First-principles data

FeCo3PtNi3 (P-4m2), Cu substituting for Co (next to 4 Co, 4 Ni and 4 Pt), 1 in 12
functional: DFT-LDA
remark: doubtful: it includes the strain energy of another functional's geometry
ΔE_sub: 0.11 eV

Ge2Si (Cm, #8), P substitutional on Si, 1 in every 10 substituted
functional: DFT (PBEsol)
lattice constant a: 6.843 Å
b lattice parameter: 11.89 Å
length of lattice vector c: 3.948 Å
⟨d⟩ from the doped site to its 4 NNs: 2.413 Å
relative change in mean atomic volume: -0.164 %

(11-20)-oriented 3R-silver indium oxide surface, d_slab = 9.9 Å
functional: vdW-DF-cx
ionization potential (IP): 5.12 eV

Si3GeSn2 (I-4m2), (100) surface, 6.2 Å film, hydrogen-capped
functional: DFT (PBEsol)
E_vac − E_CBM: 3.63 eV

CdH2O2 (P-3m1)
functional: HSE06@PBE
theoretical Eg: 3.30 eV
experiment: CdH2O2 (P-3m1): band gap 4.45 eV (nanostructure, 40 nm, optical absorption)

(110)-oriented pyrite-type palladium diselenide surface, d_slab = 6.7 Å
functional: optB88-vdW
remark: doubtful: it includes the strain energy of another functional's geometry
specific surface energy: 0.74 J m⁻²

SbRhS4, Bi substituting for S (next to 3 Rh) in a sheet, 12.5% Bi
functional: DFT (PBEsol)
remark: doubtful
E_vac − EF: 5.27 eV

Al8As7Bi (Pmm2), neutral Al-on-As antisite (site 3 of 5), 32-atom cell
functional: DFT (PBE)
remark: doubtful: the moment doesn't fit the electron count, so bands are partly filled on this k-mesh
net spin magnetisation per cell: 0.666 Bohr magnetons
largest single-site spin moment (m_max): 0.046 Bohr magnetons

ordered Mg0.25Cd0.75O (Pm-3m, #221)
functional: r2SCAN meta-GGA
calculated density: 7.080 g/cm³
average nearest-neighbor distance ⟨dNN⟩: 2.319 Å
lattice constant a: 4.639 Å
average distance from Mg to its 6 nearest neighbors: 2.319 Å
average distance from Cd to its 6 nearest neighbors: 2.319 Å

InGaSb2 (P3m1), (11-20) surface, 6.8 Å film
functional: PBEsol+D3
ionization potential (IP): 4.83 eV

rhombohedral potassium niobate (R3m, #160)
functional: DFT (PBEsol)
theoretical largest spacing between adjacent energy levels near the Fermi level: 2.399 eV
theoretical ε(lowest unoccupied) − ε(highest occupied): 2.399 eV

(11-20)-oriented ordered Cd0.5Zn0.5S surface (R3m, #160), d_slab = 9.9 Å
functional: HSE06@PBE
ionization potential (IP): 6.69 eV

GaAl3N3P (P3m1, #156), neutral P antisite on the Al site (next to 1 N), 32-atom supercell, elemental reference states
functional: PET-OMAD-S (machine-learned potential)
ΔEf: 0.78 eV

(11-20)-oriented NbSiC2 surface (R3m, #160), d_slab = 9.6 Å
functional: DFT (PBE)
density of states within about 0.2 eV of the Fermi energy: 0.322 states/eV per atom

(110)-oriented titanium nitride surface, d_slab = 8.9 Å
functional: r2SCAN meta-GGA
E_vac − EF: 2.93 eV
experiment: TiN (Fm-3m): work function 4.6 eV

AsSbSeTe2 (R3m, #160), 2D sheet, 2L
functional: HSE06@PBE
remark: doubtful
ionization potential (IP): 4.82 eV